Q: What does PBEsol, with HSE06's band energies give for HfI<sub>2</sub> (hafnium iodide) [P6<sub>3</sub>/mmc, hexagonal] (carriers: holes)?
A: The μ<sub>p</sub> along the axis of maximum hole mobility, from full matrix elements is 6200 cm²/(V s), the μ<sub>h</sub> (basal plane) is 6200 cm²/(V s), the hole mobility parallel to the c axis of a uniaxial crystal is 3500 cm²/(V s), the hole mobility weighted by the density-of-states effective mass to the power 3/2 is 2400 cm²/(V s), the hole momentum relaxation time is 1100 fs and the thermopower magnitude at a hole density of 10¹⁸ cm⁻³ from the same model is 340 μV K⁻¹.

Q: What does r²SCAN give for InCrO<sub>3</sub> (indium chromium oxide) [R-3, rhombohedral] (temperature: 300)?
A: The Γ<sub>4ph</sub>/Γ<sub>total</sub> of heat-carrying phonons at 300 K (r2SCAN, BTE) is 3.0 % and the MFP below which phonons contribute 50% of κ<sub>lat</sub> at 300 K (r²SCAN, BTE) is 130.1 nm.

Task: estimate the PBEsol with spin-orbit coupling result for Co<sub>3</sub>Ge<sub>4</sub>Si<sub>3</sub> [Im-3m, cubic].
Answer: signed inversion gap at the PBEsol level (positive if normal, negative if inverted) -0.26 eV

Q: What does r2SCAN+U give for GdNiO2 [C2/m]?
A: The magnetic moment is 0.00 μ_B/atom.

Q: What does r²SCAN give for X1-neodymium oxyorthosilicate?
A: The ΔE<sub>f</sub> is -3.56 eV atom⁻¹.

Task: estimate the r2SCAN+rVV10 result for BiInSnGeTe<sub>6</sub> [P-3, trigonal].
Answer: bulk modulus B 25 GPa

Measurements on MgTe (F-43m) find a band gap of 3.6 eV.
Task: estimate the r2SCANh result for rocksalt magnesium telluride.
Answer: theoretical E<sub>g</sub> 1.43 eV

Task: estimate the PBEsol result for Mg<sub>3</sub>Al<sub>8</sub>Si<sub>3</sub>P<sub>14</sub> [Pm, monoclinic].
Answer: ρ 2.32 g/cm3 and energy above the convex hull of competing phases 11 meV per atom

Q: What does the Boltzmann equation for a metal (on r2SCAN's electron-phonon coupling, with PBEsol's spin-orbit correction) give for LaInBiSb (lanthanum indium bismuth antimonide) [P2<sub>1</sub>/m, monoclinic] (spin-orbit: if heavy)?
A: The resistivity due to phonon scattering at 300 K, calculated with the r2SCAN functional and any correction for spin-orbit interaction is 41.55 μΩ cm, the smallest principal value of the phonon-limited resistivity tensor at 300 K is 27.80 μΩ cm, the electrical resistivity anisotropy ratio (max/min) is 10.77, the electron MFP at 300 K (r²SCAN, incl. SOC correction if any) is 8.3 nm, the τ<sub>Drude</sub> (300 K, r2SCAN, SOC-corrected where applicable) is 10.6 fs and the r2SCAN resistivity of a square wire of width 8 nm at 300 K, including any spin-orbit correction is 61.3 μΩ cm.

Task: estimate the r2SCAN+rVV10 result for Ba<sub>6</sub>O<sub>5</sub> (barium oxide) [P4/mmm, tetragonal].
Answer: volume per atom 23.2 Å³/atom

Task: estimate the the Bethe-Salpeter equation for an X-ray absorption spectrum (on r2SCAN's bands) result for phosphoryl trifluoride (POF<sub>3</sub>) [P-3m1, trigonal].
Answer: O K-edge XANES first-peak cross section (BSE) 2.28 Mb

Q: What does r²SCAN give for Hf<sub>3</sub>TeS<sub>5</sub> [P31m, trigonal]?
A: The electronic contribution to the dielectric constant is 8.50.

Q: What does a photodiode's simulation (drift-diffusion, with G0W0's gap and AMSET on r2SCAN's bands) give for MgInGaTe2Se2 [R3m] (wavelength: 430, thickness: 400, diameter: 20, bias: 0.8, gap: G0W0, bands: semilocal)?
A: The photodetector bandwidth is 32.77 GHz, the quantum efficiency under 430 nm illumination is 94 %, the bandwidth × quantum efficiency is 30.83 GHz and the saturation photocurrent per unit area is 6504.1 A/cm².

Q: What does r²SCAN give for CdRh<sub>2</sub>Se<sub>4</sub> (cadmium rhodium selenide) [Fd-3m, cubic]?
A: The volume per atom is 21.9 Å³/atom.

Q: What does r²SCAN give for intermetallic CaYZn<sub>4</sub> [Immm, orthorhombic]?
A: The magnetic moment is 0.00 μ_B/atom.

Q: What does DD-r2SCANH with spin-orbit coupling give for Fe<sub>3</sub>RuS<sub>8</sub> (iron ruthenium sulfide) [P2/m, monoclinic]?
A: The theoretical E<sub>g</sub> is 1.69 eV.

Experiment gives YC2 (I4/mmm) a volume of 13.95 Å³/atom (diffraction).
Task: estimate the r²SCAN result for tetragonal YC2 [I4/mmm].
Answer: volume per atom 13.9 Å³/atom

Task: estimate the r²SCAN result for AlB2-type titanium diboride(10-11) surface.
Answer: surface energy per unit area 3.24 J/m²

Task: estimate the PBEsol result for Rh4Cd3Pb [Im-3m].
Answer: ρ 12.17 g/cm3 and DOS at the Fermi level 0.43 per eV per atom

Task: estimate the HSE06 result for Bi4Sb2O9 [Aem2].
Answer: theoretical minimum direct band gap 2.65 eV and theoretical SOC-corrected band gap 2.27 eV

Task: estimate the HSE06 result for (OF<sub>2</sub>)(PF<sub>5</sub>) [Amm2, orthorhombic].
Answer: theoretical E<sub>g</sub> 6.26 eV

Q: What does r²SCAN give for SrIn<sub>4</sub>O<sub>6</sub> (strontium indium oxide) [Cmcm, orthorhombic]?
A: The width of the transparency window above the lowest plasmon is 0.00 eV, the width of the spectral range with hyperbolic behavior is 0.56 eV, the chroma C* is 38, the CIELAB L* is 47, the redness (a*) is 20 and the b* is 32.

Task: estimate the anisotropic Eliashberg theory in r2SCAN result for Bi2Ta3S6 [P63/mcm].
Answer: Tc within anisotropic Migdal-Eliashberg theory at the r2SCAN level 2.1 K

Task: estimate the r2SCAN, from the optical spectrum result for InGa2SnO6 [Pnnm].
Answer: ħω_p (Drude) 1.99 eV